DFT results

Within PET-OMAD-S (machine-learned potential), GeSi (P3m1) (remark: without LO-TO splitting) is found to have a top zone-centre optical mode of 460 1/cm. Experimentally, Si0.5Ge0.5 (diamond-type random alloy, Fd-3m) has a highest zone-centre phonon of 490 cm⁻¹ (film, 300 K, Raman scattering).